Simulation summary

Calculations on ZnAu2GeS3Te [Cm, #8] with WC yield a density of states within about 0.2 eV of the Fermi energy of 0.104 states/eV per atom. With DFT-PBEsol, we obtain for InGa2B2Bi5 [R3m, #160] (remark: without LO-TO splitting) a highest-frequency Γ mode without LO–TO splitting of 455 cm-1. Calculations on Na3Fr2I5 [C2/m, #12] with HLE17 (remark: doubtful) yield a hole effective mass m_h* harmonically averaged over directions of 1.517 m0. Calculations on WH [P63/mmc, #194] with DFT-HSE06 (remark: without LO-TO splitting) yield a highest-frequency Γ mode without LO–TO splitting of 1061 cm-1. With r2SCAN+D3(BJ), we obtain for Ca3SrS4 [P4/mmm, #123] a calculated lowest direct band-gap energy E_dir of 2.788 eV. Measurements on Sr2SiO4 (P21/c) find a refractive index of 1.756 (at 589 nm, greatest principal value, immersion). With DFT-r2SCAN, we obtain for Sr2SiO4 [Fddd, #70] an average ε_∞ of 2.907 and a mean long-wavelength refractive index of 1.705. With DFT (LDA), we obtain for ZrPdCu [I4mm] a calculated electronic band gap of 0.0 eV. Calculations on YbRb2Cl4 [I4/mmm, #139] with AM05 (remark: 4f levels left out) yield a hole effective mass m_h* harmonically averaged over directions of 2.677 m0. With DFT-PBEsol, we obtain for W2SiGe [Pmmm, #47] (on the lattice of Ti2SiGe) a wavenumber of the lowest-lying optical phonon at the Brillouin zone centre (negative if imaginary) of -76.05 cm-1. Calculations on YPb2 [P21/m] with r2SCAN+SOC (remark: doubtful) yield a density of states within about 0.4 eV of the Fermi energy of 0.519 states/eV per atom. Calculations on KFrBr2 [R-3m, #166] with DFT-r2SCAN yield a total (electronic + ionic) dielectric constant of 5. Calculations on CaRh3GaGe [P-6m2] with PET-OMAD-S (machine-learned potential) yield a G_Hill of 67.61 GPa, a Young's modulus (Voigt–Reuss–Hill average) of 174.6 GPa, an elastic constant C11 of 201.7 GPa, an elastic constant C12 of 72.43 GPa, an elastic constant C13 of 118.2 GPa and an elastic constant C33 of 272.8 GPa.